First-principles data

PET-OMat-S (machine-learned potential) gives SnSiGe2 in Cm a mean atomic volume of 25.9 Å³ per atom.
LDA predicts that copper indium aluminum oxide (Cu3In2AlO6) in #12 has a mean atomic volume of 12.0 Å³ per atom.
PBE gives manganese nickel tin germanide (Mn5NiSnGe) in #38 (-0.5% [001] uniaxial strain) a mean atomic volume of 12.9 Å³ per atom.
LDA predicts that Zn2NCl in P3m1 has a mean atomic volume of 15.6 Å³ per atom.
LDA predicts that SbAlSe2Te in #160 has a mean atomic volume of 25.0 Å³ per atom.
PBE predicts that yttrium iron silicide (Y3Fe2Si3) in #63 has a mean atomic volume of 18.3 Å³ per atom.
RPBE predicts that Cd3CS in Pmmm has a mean atomic volume of 21.7 Å³ per atom.
PET-MAD-S 1.6 (machine-learned potential) predicts that In2GaAlS6 in Cm (+2% biaxial strain in the (010) plane) has a mean atomic volume of 23.1 Å³ per atom.
rev-vdW-DF2 gives ReAsF in #187 (under an applied pressure of 1 GPa) a mean atomic volume of 14.7 Å³ per atom.
PBEsol gives the Co-Cu compound Co3Cu in #187 a mean atomic volume of 10.6 Å³ per atom.
RPBE gives hafnium nitride (HfN) in #194 a mean atomic volume of 11.9 Å³ per atom. When HfN (Fm-3m) is measured, the volume is 11.53 Å³/atom (diffraction).
PET-OMAD-S (machine-learned potential) predicts that CsPbClI2 in #47 has a mean atomic volume of 42.1 Å³ per atom.
PET-OMat-S (machine-learned potential) predicts that ordered Ge0.5Si0.5O2 in #5 (biaxially strained by +0.75% in the (001) plane) has a mean atomic volume of 16.5 Å³ per atom.
vdW-DF-cx predicts that ordered ZnS0.5Se0.5 in #166 has a mean atomic volume of 17.3 Å³ per atom.
PBEsol predicts that HfSiC2 in P63mc has a mean atomic volume of 12.9 Å³ per atom.
PBE gives PrFeIrSi2 in P4/nmm a mean atomic volume of 16.7 Å³ per atom.
PBE+D3(BJ) gives Bi2SbSe3 in P3m1 (-1% biaxial strain in the (0001) plane) a mean atomic volume of 28.1 Å³ per atom.
LDA predicts that CaHgOS in P63mc (-0.8% biaxial strain in the (0001) plane) has a mean atomic volume of 18.8 Å³ per atom.
PBE gives NaAgSe in P4/nmm (-0.75% biaxial strain in the (001) plane) a mean atomic volume of 22.4 Å³ per atom.
PET-OMAD-S (machine-learned potential) gives hafnium titanium nitride (Hf2TiN3) in #164 (biaxially strained by +4.5% in the (0001) plane) a mean atomic volume of 11.2 Å³ per atom.
r²SCAN gives calcium hafnium cadmium carbide (Ca3Hf3Cd2C2) in #115 (biaxially strained by -1.5% in the (001) plane) a mean atomic volume of 20.8 Å³ per atom.
rigid-ion Morse (force field) predicts that BaCaTi2O6 in Fm-3m has a mean atomic volume of 12.2 Å³ per atom.
r²SCAN gives LiGaTaP3 in Ama2 a mean atomic volume of 16.4 Å³ per atom.
PBE predicts that Ti2CN in #123 (+2% [100] uniaxial strain) has a mean atomic volume of 10.0 Å³ per atom.
PBE gives zirconium aluminum boride (ZrAlB4) in #47 a mean atomic volume of 9.4 Å³ per atom.
PW91 predicts that AlN in P63/mmc (started as NiAs type) has a mean atomic volume of 8.6 Å³ per atom. As measured, AlN (P63mc) has a volume of 10.43 Å³/atom (diffraction).
rev-vdW-DF2 predicts that the Mn-Pt-Bi compound MnPtBi in #131 has a mean atomic volume of 22.0 Å³ per atom.
r²SCAN predicts that zincblende Si0.5Ge0.5 has a mean atomic volume of 21.3 Å³ per atom.
rev-vdW-DF2 predicts that FeTaS4 in P-6m2 has a mean atomic volume of 17.7 Å³ per atom.
LDA predicts that TaNbC2 in P-6m2 (+0.8% biaxial strain in the (0001) plane) has a mean atomic volume of 12.8 Å³ per atom.
PBEsol gives Cd3S2Se in #12 (biaxially strained by -3.6% in the (001) plane) a mean atomic volume of 19.9 Å³ per atom.
MACE-MPA-0 (machine-learned potential) gives the Ti-V-Mn-Zn compound Ti2VMn2Zn3 in #38 (biaxially strained by +1% in the (001) plane) a mean atomic volume of 14.4 Å³ per atom.